Calculations on Pd5Co (P-62m, no. 189) with LDA yield a magnetic moment per atom of 0.61 μB per atom.

Calculations on CuPdRb2F6 (Fm-3m, no. 225) with BLYP yield a magnetic moment per atom of 0.00 μB per atom.

Calculations on FeRh2Sn (I4/mmm) with LDA (remark: not the ground state) yield a magnetic moment per atom of 0.00 μB per atom. Experimentally, it has a saturation moment per atom of 0.925 μB.

With AM05, we obtain for NiO (P3m1, no. 156) a magnetic moment per atom of 0.91 μB per atom.